Simulation summary

PET-OMat-S (machine-learned potential) run on ordered Zr₄CuAs₀.₅P₀.₅ (P4/m, #83), 2 + 2 superlattice finished: volume = 19.2 Å³/atom
HSE06 run on ordered YSi₁.₅Ge₁.₅ (Amm2, #38), 1 + 1 superlattice finished: volume = 19.6 Å³/atom
r²SCAN run on Cs₂NiPdSe₄Tl₂ (Pmm2, #25), 1 + 1 superlattice finished: volume = 30.2 Å³/atom
HSE06 run on AlGaNi₂Sn (P2/c, #13), 2 + 2 superlattice finished: volume = 14.9 Å³/atom
r²SCAN run on GeS₂ (I4̄2d, #122) finished: volume = 24.1 Å³/atom [measured: volume = 22.88 Å³/atom (diffraction)]
GGA-PBEsol run on ordered CaMg₂Se₁.₅S₁.₅ (P2/m, #10), 1 + 1 superlattice finished: volume = 20.4 Å³/atom
r²SCAN run on Co₂IrNb (Ama2, #40) finished: volume = 13.2 Å³/atom
WC run on Zn4S2SeTe (I-4) finished: volume = 21.9 Å³/atom
HSE06+D3(BJ) run on ordered Ta₀.₅Nb₀.₅S₂ (P3̄m1, #164), 4 + 4 superlattice finished: volume = 17.9 Å³/atom
TM run on CaHMgSb (P6̄m2, #187) finished: volume = 20.1 Å³/atom
GGA-PBEsol run on MnZnMo2O8 (P-1), 2 + 2 superlattice finished: volume = 10.8 Å³/atom
GGA-PBEsol run on AlGa₂MgZn₄ (C2/m, #12), 1 + 1 superlattice finished: volume = 15.9 Å³/atom
r²SCAN run on MoPd₂ (I4/mmm, #139) finished: volume = 14.9 Å³/atom
GGA-PBEsol run on ordered V₂Al₀.₅In₀.₅C (P3̄m1, #164), 2 + 2 superlattice finished: volume = 12.4 Å³/atom
WC run on Co₂Cu (I4/mmm, #139) finished: volume = 10.9 Å³/atom
r2SCAN+D3(BJ) run on ordered Zr₀.₅Ti₀.₅Te₂ (C2/m, #12) finished: volume = 28.9 Å³/atom
GGA-PBEsol run on BiSbTe₂U₂ (P2₁/m, #11), 2 + 2 superlattice finished: volume = 27.3 Å³/atom
r²SCAN run on Nb₂NiPt (P2/m, #10), 4 + 4 superlattice finished: volume = 15.2 Å³/atom
PET-OMAD-S (machine-learned potential) run on ZnCdTaN3 (Cm), 1 + 1 superlattice finished: volume = 13.7 Å³/atom
r²SCAN run on Sr4CaCdN2Bi2 (P4/mmm), 2 + 2 superlattice finished: volume = 26.3 Å³/atom
r²SCAN run on Ga2BiSb (P-4m2), 3 + 3 superlattice finished: volume = 30.4 Å³/atom
r²SCAN run on ordered Sc₂In₀.₅Ga₀.₅S (P6̄m2, #187), 1 + 1 superlattice finished: volume = 20.2 Å³/atom
HSE06 run on O₈PSc₂V (P2/c, #13), 2 + 2 superlattice finished: volume = 11.1 Å³/atom
AM05 run on ordered GaP₀.₅As₀.₅ (Cm, #8) finished: volume = 21.8 Å³/atom